| Compound | Symmetry | System | Method | Remark | Result | experimental value |
|---|---|---|---|---|---|---|
| InSbTe3 | Immm | at 4 GPa | SCAN | doubtful | DOS near E_F (about ±0.2 eV) 0.336 states/eV per atom | - |
| NbO6Sr2Ti | P4/mmm | using the Sr2ZrNbO6 cell parameters | DFT (PBEsol) | - | DOS near E_F (about ±0.2 eV) 0.224 states/eV per atom | - |
| MoNbS4 | P-6m2 | - | TPSS | - | DOS near E_F (about ±0.2 eV) 0.423 states/eV per atom | - |
| EuSnNAs | P3m1 | - | PW91 | doubtful | DOS near E_F (about ±0.2 eV) 0.667 states/eV per atom; DOS spin polarization near E_F -1.38 % | - |
| Ni2In-type dicobalt germanide | - | - | DFT (PBEsol) | - | DOS near E_F (about ±0.2 eV) 1.060 states/eV per atom | - |
| hafnium mononitride | P63/mmc | - | optB86b-vdW | - | DOS near E_F (about ±0.2 eV) 0.383 states/eV per atom; avg. Fermi velocity v_F 4.914 10⁵ m/s | - |
| AgAu2Bi | P-6m2 | - | PBE+D3(BJ) | - | DOS near E_F (about ±0.2 eV) 0.421 states/eV per atom; avg. Fermi velocity v_F 8.521 10⁵ m/s | - |
| AgAlCuPt | Pmmm | external pressure of 9 GPa | DFT (PBEsol) | - | DOS near E_F (about ±0.2 eV) 0.356 states/eV per atom; avg. Fermi velocity v_F 7.177 10⁵ m/s | - |
| Al2As4InY | P4/mmm | - | DFT (PBE) | - | DOS near E_F (about ±0.2 eV) 0.336 states/eV per atom | - |
| TiHfSi4 | F222 | on the lattice of TiVSi4 | DFT (PBEsol) | - | DOS near E_F (about ±0.2 eV) 0.314 states/eV per atom | - |
| Na2Mg5Sn3 | I4/mmm | +1.5% biaxial strain in the (001) plane | TPSS | - | DOS near E_F (about ±0.2 eV) 0.308 states/eV per atom | - |
| CaKNbO6W | F-43m | - | DFT (LDA) | - | DOS near E_F (about ±0.2 eV) 0.220 states/eV per atom | - |
| Ag2AlLi | Fm-3m | using the LiAg2In cell parameters | DFT (PBE) | - | DOS near E_F (about ±0.2 eV) 0.308 states/eV per atom; avg. Fermi velocity v_F 11.33 10⁵ m/s; Hill shear modulus 20.86 GPa; polycrystalline Young's modulus (Hill) 51.84 GPa; C11 46.74 GPa; C12 27.00 GPa | - |
| Ni2PtSi4Ta | Pm | - | TPSS | - | DOS near E_F (about ±0.2 eV) 0.292 states/eV per atom | - |
| FeNbO6Sn2 | P4/mmm | - | WC | - | DOS near E_F (about ±0.2 eV) 0.303 states/eV per atom; DOS spin polarization near E_F -41.66 %; maximum atom-resolved spin moment 3.179 μ_B | - |
| copper(II) oxide | P42/mmc | +1% [110] uniaxial strain | DFT (PBE) | - | DOS near E_F (about ±0.2 eV) 0.563 states/eV per atom; avg. Fermi velocity v_F 2.916 10⁵ m/s; strain energy per atom 0.098 meV per atom; uniaxial tensile stress (negative in compression) 0.301 GPa | - |
| Ga2Pt3Zn3 | Pmm2 | using the Pt3Zn3Sn2 cell parameters | DFT (PBEsol) | - | DOS near E_F (about ±0.2 eV) 0.367 states/eV per atom | - |
| PtCu | I41/amd | on the lattice of NiCu | DFT (PBEsol) | - | DOS near E_F (about ±0.2 eV) 0.663 states/eV per atom; avg. Fermi velocity v_F 3.417 10⁵ m/s | - |
| rock-salt lanthanum antimonide | Fm-3m | (001)-plane biaxial strain: +1% | DFT (PBEsol) | doubtful | DOS near E_F (about ±0.2 eV) 0.147 states/eV per atom | - |
| palladium(II) selenide | Fm-3m | - | DFT (r2SCAN) | - | DOS near E_F (about ±0.2 eV) 0.540 states/eV per atom; avg. Fermi velocity v_F 9.778 10⁵ m/s | - |
| Ir2PtNiGe4 | Pm | - | WC | - | DOS near E_F (about ±0.2 eV) 0.198 states/eV per atom | - |
| nickel disilicide | Fm-3m | - | DFT (PBEsol) | - | DOS near E_F (about ±0.2 eV) 0.298 states/eV per atom; avg. Fermi velocity v_F 6.649 10⁵ m/s; Hill shear modulus 52.17 GPa; polycrystalline Young's modulus (Hill) 141.0 GPa; C11 198.1 GPa; C12 138.2 GPa | - |
| β-brass (CuZn) | - | - | PW91 | - | DOS near E_F (about ±0.2 eV) 0.243 states/eV per atom; avg. Fermi velocity v_F 13.74 10⁵ m/s | - |
| Si2VZr | Pmmm | - | DFT (PBEsol) | - | DOS near E_F (about ±0.2 eV) 0.736 states/eV per atom; avg. Fermi velocity v_F 3.785 10⁵ m/s | - |
| C2GeSn3 | I-4m2 | -0.75% [110] uniaxial strain | DFT (PBE) | - | DOS near E_F (about ±0.2 eV) 0.132 states/eV per atom; strain energy per atom 0.422 meV per atom; uniaxial tensile stress (negative in compression) -0.723 GPa | - |
| Mo3NbTa | Cm | -1% [010] uniaxial strain | DFT (PBEsol) | - | DOS near E_F (about ±0.2 eV) 0.526 states/eV per atom; strain energy per atom 1.848 meV per atom; uniaxial tensile stress (negative in compression) -3.487 GPa | - |
| molybdenum monoarsenide | I41md | - | DFT (LDA) | - | DOS near E_F (about ±0.2 eV) 0.692 states/eV per atom; avg. Fermi velocity v_F 3.524 10⁵ m/s | - |
| CsCl-type lithium auride | Pm-3m | - | DFT (PBE) | - | DOS near E_F (about ±0.2 eV) 0.236 states/eV per atom; avg. Fermi velocity v_F 9.141 10⁵ m/s; relative energy E_rel (reference: P2/m structure) -68.09 meV per atom | - |
| gallium-I | - | (100)-plane biaxial strain: +3.6% | DFT (PBE) | - | DOS near E_F (about ±0.2 eV) 0.246 states/eV per atom; strain energy per atom 9.943 meV per atom; mean biaxial stress (tension positive) 2.054 GPa | - |
| CoGeMn | P63/mmc | (0001)-plane biaxial strain: -1% | DFT (PBEsol) | - | DOS near E_F (about ±0.2 eV) 0.810 states/eV per atom; DOS spin polarization near E_F -13.03 %; maximum atom-resolved spin moment 2.437 μ_B; strain energy per atom 3.814 meV per atom; mean biaxial stress (tension positive) -4.993 GPa | CoGeMn (hexagonal Ni2In-type, P63/mmc): ordered moment = 2.4 μB (for Mn, NMR) |
| rock-salt hafnium monocarbide | Fm-3m | (001)-plane biaxial strain: +0.5% | DFT (PBE) | - | DOS near E_F (about ±0.2 eV) 0.137 states/eV per atom; strain energy per atom 1.088 meV per atom; mean biaxial stress (tension positive) 2.743 GPa | - |
| NbW3 | Cmmm | (001)-plane biaxial strain: +3% | revTPSS | - | DOS near E_F (about ±0.2 eV) 0.422 states/eV per atom | - |